First-principles data

At the r²SCAN level, Z-phase TaCrN (-0.5% biaxial strain in the (100) plane) shows a cell parameter along the c axis of 7.339 Å, a crystal density of 12.48 g/cc, an average nearest-neighbor distance of 2.095 Å, a shortest N–neighbor distance in the first coordination shell of 2.070 Å, a distance from nitrogen to the furthest atom in its first coordination sphere of 2.300 Å and an ε⊥ (normal to the (100) plane) of 0.347 %. At the HSE level, rhombohedral zirconium titanium nickel germanide ZrTiNi2Ge2 [R3m] (remark: doubtful: two programs disagree under PBEsol) shows a cell parameter along the c axis of 19.89 Å. At the HSE06+D3 level, SiSSe [C2/m] (at 4 GPa) (remark: doubtful: two programs disagree under rVV10) shows a cell parameter along the c axis of 5.265 Å. According to r²SCAN, CuPt-type In0.5Ga0.5P (+3% biaxial strain in the (10-10) plane) has a cell parameter along the c axis of 20.35 Å, a crystal density of 4.281 g/cc, an average nearest-neighbor distance of 2.438 Å, a shortest In–neighbor distance in the first coordination shell of 2.522 Å, a distance from indium to the furthest atom in its first coordination sphere of 2.613 Å and an ε⊥ (normal to the (10-10) plane) of -1.847 %. At the r²SCAN level, rhombohedral AlBNAs [R3m] (-2% biaxial strain in the (11-20) plane) shows a cell parameter along the c axis of 15.93 Å, a crystal density of 4.389 g/cc, an average nearest-neighbor distance of 1.773 Å, a shortest Al–neighbor distance in the first coordination shell of 1.921 Å, a distance from aluminum to the furthest atom in its first coordination sphere of 1.939 Å and an ε⊥ (normal to the (11-20) plane) of 0.755 %. According to r²SCAN, hexagonal Au2SbTe [P-6m2] (remark: doubtful: two programs disagree under PBEsol) has a cell parameter along the c axis of 5.692 Å. At the r²SCAN level, rhombohedral magnesium gallium hafnium oxide MgGa2HfO6 [R3] (-2.4% uniaxial strain along [11-20]) shows a cell parameter along the c axis of 13.86 Å, a crystal density of 6.993 g/cc, an average nearest-neighbor distance of 1.936 Å, a shortest Hf–neighbor distance in the first coordination shell of 2.009 Å, a distance from hafnium to the furthest atom in its first coordination sphere of 2.171 Å and a ⟨ε⊥⟩ of 0.849 %. At the r²SCAN level, anatase TiO2 [I41/amd] (+1.5% uniaxial strain along [100]) shows a cell parameter along the c axis of 9.506 Å, a crystal density of 3.863 g/cc, an average nearest-neighbor distance of 1.937 Å, a shortest Ti–neighbor distance in the first coordination shell of 1.928 Å, a distance from titanium to the furthest atom in its first coordination sphere of 1.999 Å and a ⟨ε⊥⟩ of -0.548 %. As measured, unstrained TiO2 (I41/amd) has a = 3.785, c = 9.494 Å (powder XRD). As measured, unstrained TiO2 (anatase, I41/amd) has a density of 3.9 g/cm³ (specific gravity). According to GGA-PBEsol, tetragonal iridium aluminum germanide Ir5Al4Ge [P4/mmm] (remark: doubtful: the k-mesh, or the interpolation on it, may be too coarse) has a cell parameter along the c axis of 15.80 Å. At the r²SCAN level, scheelite-type LuVO4 [I41/a] (+1% biaxial strain in the (110) plane) shows a cell parameter along the c axis of 11.10 Å, a crystal density of 7.017 g/cc, an average nearest-neighbor distance of 1.819 Å, a shortest V–neighbor distance in the first coordination shell of 1.721 Å, a distance from vanadium to the furthest atom in its first coordination sphere of 1.731 Å and an ε⊥ (normal to the (110) plane) of -0.899 %. In experiments on unstrained LuVO4 (zircon type, I41/amd), the density is 6.23 g/cm³. According to r²SCAN, tetragonal ordered Si0.5Ge0.5 [P-4m2] (+2% uniaxial strain along [100]) has a cell parameter along the c axis of 11.00 Å, a crystal density of 3.871 g/cc, an average nearest-neighbor distance of 2.398 Å, a shortest Ge–neighbor distance in the first coordination shell of 2.402 Å, a distance from germanium to the furthest atom in its first coordination sphere of 2.453 Å and a ⟨ε⊥⟩ of -0.362 %. According to r²SCAN, tetragonal Rb2Ca2SbBi [P4mm] (-1.5% uniaxial strain along [100]) has a cell parameter along the c axis of 8.635 Å, a crystal density of 3.862 g/cc, an average nearest-neighbor distance of 3.373 Å, a shortest Rb–neighbor distance in the first coordination shell of 3.767 Å, a distance from rubidium to the furthest atom in its first coordination sphere of 4.869 Å and a ⟨ε⊥⟩ of 0.322 %.